Calculated properties

KBaMnO4 (Pnma); r2SCAN+U (remark: the magnetic order is undecided); site magnetic moment (max.) 1.53 μB; saturation magnetisation μ_0M_s 0.20 T; FM stabilisation energy against the most favourable competing order 0.0 meV per magnetic atom
KI (Fm-3m); r2SCAN+rVV10; atomic volume 43.0 Å^3/atom; vs lab value: volume = 43.78 Å³/atom (diffraction)
Cu5O2(AsO4)2 (P-1); PBEsol+DMFT at 600 K, paramagnetic; maximum DMFT instantaneous local moment √⟨m_z²⟩ 0.95 μB; maximum persistent local magnetic moment along one axis in the paramagnetic state (DMFT) 0.9 μB
BaLaCrTcO6 (F-43m); r2SCAN; atomic volume 12.4 Å^3/atom
Li₂BaEuF₆ (lithium barium europium fluoride) (Fm3̄m); r2SCAN; site magnetic moment (max.) 6.88 μB; saturation magnetisation μ_0M_s 0.68 T; FM stabilisation energy against the most favourable competing order 1 meV per magnetic atom
LiNbN₂ (lithium niobium nitride) (Pmma); derived from the RPA on formation and cohesion (on PBEsol's orbitals); RPA formation energy per N atom -1.82 eV
Tl₂HfF₆ (thallium hafnium fluoride) (Amm2); HSE06; E_f -2.97 eV atom⁻¹
ZrIBr (R3̄m); r2SCAN+rVV10; atomic volume 27.8 Å^3/atom